Computed values

When CCl₃F₃Si [No. 12] is calculated with r²SCAN+D3(BJ)-ATM, the atomic volume is 20.9 Å^3/atom. When CCl3F3Si (C2/m) is measured, the volume is 21.24 Å³/atom (diffraction).
We ran rigid-ion Morse (force field) on BaCaAl₄O₈ [No. 6] (-0.75% biaxial strain in the (100) plane) and found that its strain energy per atom is 0.998 meV per atom and its avg. in-plane stress (+ = tension) is -1.961 GPa.
When KC₂N₂I [No. 12] (+2% uniaxial strain along [010]) is calculated with PET-OMat-S+D3(BJ) (machine-learned potential), the atomic volume is 24.5 Å^3/atom.
When In₅GaP₃Sb₃ [No. 156] is calculated with HSE, the theoretical VBM–CBM gap is 0.00 eV.